Calculated properties

formula & space group & case & observed & functional & remark & volume [Å³ per atom] \\
\hline
BaHSeBr & P6$_3$mc, hexagonal & - & - & HSE06 hybrid DFT & - & 31.5 \\
Gd$_2$Rh$_3$Al & R$\bar{3}$m, rhombohedral & 7.5 GPa & - & rVV10+U & - & 17.7 \\
In$_6$CN$_2$ & C2/m, monoclinic & - & - & DFT (PBEsol) & - & 17.1 \\
TiSnTaS$_6$ & P3m1, trigonal & - & - & HSE06+D3(BJ) & - & 19.2 \\
V2MoO6 & P-31m & - & - & vdW-DF2 & - & 10.8 \\
Ta$_5$Nb & P$\bar{3}$m1, trigonal & -1.5% strain applied along the [0001] axis & - & r2SCAN meta-GGA & - & 18.0 \\
Ga$_2$Al$_4$AsBi$_5$ & P3m1, trigonal & (11$\bar{2}$0) biaxial strain, ε = -1% & - & MACE-MPA-0 (machine-learned potential) & - & 30.9 \\
Ti2Ir3CuSi4 & P-4m2 & - & - & HSE06 hybrid DFT & - & 14.6 \\
GdCu$_2$ & Imma, orthorhombic & (001) biaxial strain, ε = +1.5% & - & r2SCAN meta-GGA & - & 18.1 \\
Tl$_2$Ni$_3$Se$_4$ & Fmmm, orthorhombic & - & - & HSE06 hybrid DFT & - & 23.4 \\
Ti$_7$InN$_2$ & Fm$\bar{3}$m, cubic & - & - & HSE06 hybrid DFT & - & 14.3 \\
Sr2Fe2O5 & Pbcm & -0.8% uniaxial strain along [010] & unstrained Sr2Fe2O5 (Ima2): volume = 13.57 Å³/atom (diffraction) & rigid-ion Morse (force field) & doubtful: it relaxed to a cell whose proportions differ from the given one's by over 8% & 13.5 \\
V$_7$Ir & I4/mmm, tetragonal & - & - & r2SCAN+SOC & - & 13.2 \\
NiCuAl & Imma, orthorhombic & - & - & rVV10 & - & 12.9 \\
SrNiRuGe$_2$ & I$\bar{4}$m2, tetragonal & - & - & r2SCAN-L & - & 18.7 \\
CO2 & P42/mnm & at 2 GPa & CO2 (Pa-3) at ambient pressure: volume = 14.82 Å³/atom (150 K, diffraction) & r2SCAN+D3(BJ) & - & 12.0 \\
KAg$_3$ZnC$_6$N$_6$ & P312, trigonal & - & - & HSE06 hybrid DFT & - & 20.2 \\
TaNb$_2$Si$_6$ & I2$_1$2$_1$2$_1$, orthorhombic & I212121 atomic arrangement with 67% mixed pairs & - & r2SCAN meta-GGA & - & 14.5 \\
UPd2Si2 & I4/mmm & - & volume = 17.67 Å³/atom (diffraction) & HSE06 hybrid DFT & - & 17.3 \\
Co$_2$NiCu$_3$ & P3m1, trigonal & - & - & EAM (force field) & - & 11.5 \\
La7YO12 & Pm & at 3 GPa & - & DFT (PBEsol) & - & 14.7 \\
Hf$_2$Nb$_2$WC$_5$ & R3m, rhombohedral & (0001) biaxial strain, ε = +1.6% & - & HSE06 hybrid DFT & - & 11.6 \\
Zr$_3$Ni$_4$ & I4/mmm, tetragonal & - & - & r2SCAN+rVV10 & - & 15.3 \\
L12 CoNi$_3$ & Pm$\bar{3}$m, cubic & - & - & DFT (PBEsol) & - & 10.4 \\